Simulation summary

PET-OMat-S (machine-learned potential) run on HgZn₆Se₇ in R3m finished: volume = 24.6 Å³ per atom
PET-OMAD-S (machine-learned potential) run on Ti₄VIn₃ in I4/mmm, uniaxial [100] strain of +1% finished: volume = 17.5 Å³ per atom
HSE run on Sc2Rh4CdAl in P4/mmm finished: volume = 15.5 Å³ per atom
r²SCAN+D3(BJ) run on Mo₃TiS₇Te in Pm finished: volume = 19.0 Å³ per atom
optB86b-vdW run on CBrN in I4mm, at 4 GPa finished: volume = 19.5 Å³ per atom
EAM (force field) run on WPt5 in P4/mmm finished: volume = 15.5 Å³ per atom
GGA-PBEsol run on Sn₃AsO₄F₃ in R3 finished: volume = 17.4 Å³ per atom
HSE run on ordered Ta₀.₅Nb₀.₅W₀.₅Mo₀.₅ in F-43m, uniaxial [001] strain of +2.25% finished: volume = 16.7 Å³ per atom
r²SCAN run on β-dichromium nitride, uniaxial [1-100] strain of +1% finished: volume = 9.6 Å³ per atom [experiment: unstrained Cr2N (P-31m): volume = 9.97 Å³/atom (diffraction)]
r²SCAN run on Sc₅CuSe₆S₂ in R3m, biaxial ε∥ = +0.5%, (0001) plane finished: volume = 23.6 Å³ per atom
HSE run on Sc3SnO2 in P63/mmc finished: volume = 14.6 Å³ per atom
MACE-MPA-0 (machine-learned potential) run on CaCoIn in Pnma, at 1.5 GPa finished: volume = 21.0 Å³ per atom
HSE12s run on RhAgIr₆ in P4/mmm finished: volume = 14.1 Å³ per atom
MACE-MPA-0 (machine-learned potential) run on AgInSeTe in R3m, biaxial ε∥ = -1.2%, (0001) plane finished: volume = 31.9 Å³ per atom
r²SCAN run on ordered Ta₂.₅Nb₀.₅S₄ in Pm, external pressure of 4.5 GPa finished: volume = 18.5 Å³ per atom
HSE run on Ag2Mo2O7 in P-1, -2% biaxial strain in the (100) plane finished: volume = 14.1 Å³ per atom [experiment: unstrained Ag2Mo2O7 (P-1): volume = 13.37 Å³/atom (diffraction)]
PET-OMAD-S (machine-learned potential) run on lithium nitride (Li₃N) in Cmcm finished: volume = 8.4 Å³ per atom [experiment: Li3N (P6/mmm): volume = 11.36 Å³/atom (diffraction)]
CHGNet 0.3.0 (machine-learned potential) run on A15 Mo₃Al, biaxial ε∥ = +1.5%, (111) plane finished: volume = 15.7 Å³ per atom
HSE run on W5SiN6 in P3m1 finished: volume = 11.1 Å³ per atom
r²SCAN run on CaMn₂Sb₂ in P-3m1 (remark: not the ground state; doubtful: it relaxed to a cell whose proportions differ from the given one's by over 8%) finished: volume = 27.2 Å³ per atom
rev-vdW-DF2 run on Hf₂Zr₂NbS₁₀ in P3m1 finished: volume = 21.7 Å³ per atom
SevenNet-0 (machine-learned potential) run on Sc₄S in Cmce finished: volume = 22.7 Å³ per atom
r²SCAN run on Ba₆Ni₅O₁₅ in R32, biaxial ε∥ = -1%, (10-10) plane finished: volume = 13.8 Å³ per atom
CHGNet 0.3.0 (machine-learned potential) run on V₃As₂ in P4/m, biaxial ε∥ = -3%, (110) plane finished: volume = 14.4 Å³ per atom [experiment: unstrained V3As2 (P4/m): volume = 14.78 Å³/atom (diffraction)]
PET-MAD-S 1.6 (machine-learned potential) run on NaAuTe in P6₃/mmc finished: volume = 26.8 Å³ per atom [experiment: volume = 25.54 Å³/atom (diffraction)]
SevenNet-l3i5 (machine-learned potential) run on MgAu₂SnS₄ in P-42m finished: volume = 24.4 Å³ per atom
r²SCAN+D3(BJ) run on Sb3SeS in Cmcm finished: volume = 26.8 Å³ per atom
GGA-PBEsol run on TaMnGaC in P-6m2 finished: volume = 12.4 Å³ per atom
r²SCAN+D3(BJ) run on TiMo3S6Te2 in P3m1, +1.6% biaxial strain in the (0001) plane finished: volume = 20.2 Å³ per atom
PET-MAD-S 1.6+D3(BJ) (machine-learned potential) run on AuIn₃P₂Te₂ in P-4m2 finished: volume = 28.8 Å³ per atom
GGA-PBEsol run on gallium(III) oxide (Ga₂O₃) in C2/m finished: volume = 11.1 Å³ per atom
OFR2 run on L10 TiIr finished: volume = 14.7 Å³ per atom [experiment: volume = 14.74 Å³/atom (diffraction)]